First-principles data

Formula  Symmetry  Theory  Result  measured
diyttrium carbide (Y2C)  Cmcm, no. 63  DFT (r2SCAN)  real part ε_1 of the complex permittivity for 633 nm light 3.9; Im(ε) at 633 nm 11  -
Li2MnBr6  P-31m, no. 162  r2SCAN+U+rVV10  Curie temp. 35 K; magnetic transition temperature (MFA) 46 K; asymptotic Curie temperature 46 K; energy width of the spin-wave spectrum 12 meV; D_sw 56 meV Å²; A_ex 0.30 pJ/m  -
K6OTe2  P-3m1, no. 164  r2SCAN+rVV10  E_form -1.24 eV atom⁻¹  -
Sn4AsSe3  I4/mmm  r2SCAN+rVV10  E_form -0.33 eV atom⁻¹  -
La2TaIr4Si3  P-4m2, no. 115  DFT (r2SCAN)  volume 18.3 Å3/atom  -
Fr2KGdCl6  Fm-3m, no. 225  r2SCAN+rVV10  net spin moment 0.70 μB/atom  -
K2SnI2Cl2  C2/m, no. 12  hybrid DFT (HSE06)  theoretical direct band gap 3.08 eV; theoretical E_g (with SOC) 2.82 eV; theoretical min. direct gap (incl. SOC) 2.96 eV  -
Fe2CrCl8  Cm, no. 8  r2SCAN+U+rVV10  net spin moment 0.55 μB/atom  -
Hg3Se2Cl2  I213, no. 199  hybrid DFT (HSE06)  theoretical direct band gap 2.96 eV; theoretical E_g (with SOC) 2.87 eV; theoretical min. direct gap (incl. SOC) 2.94 eV  band gap 3.2 eV (diffuse reflectance)
Y4Mg3Fe  P4/mmm, no. 123  DFT (r2SCAN)  average Fe spin magnetic moment within the atomic sphere 2.96 μB  -
Zr2ZnC  Cmcm, no. 63  DFT (r2SCAN)  K_0 134 GPa  -
LaCu3Al5  Cmcm, no. 63  DFT (r2SCAN)  L* value 82; a* value 0.00; b* value 0.00; CIELAB chroma C* 0.00  -
La2AuIn7  P4mm, no. 99  DFT (r2SCAN)  σ_abs/V for a small spherical nanoparticle in water at λ = 400–700 nm 12 μm²/μm³; σ_abs/V for a small spherical nanoparticle in water at λ = 700–1350 nm 4.0 μm²/μm³  -
Sc6IrGe2  P-62m, no. 189  DFT (r2SCAN)  DOS at E_F with SOC 0.68 per eV per atom  -
NaPaBr4  C2/m  r2SCAN+rVV10  magnetic moment on the protactinium atom 1.47 μB  -
mercury peroxide (HgO2)  Pbca, no. 61  r2SCAN+rVV10  electron effective mass along [100] 0.25 m0; m_e*[001] 0.92 m0; m_e*[010] 1.1 m0  -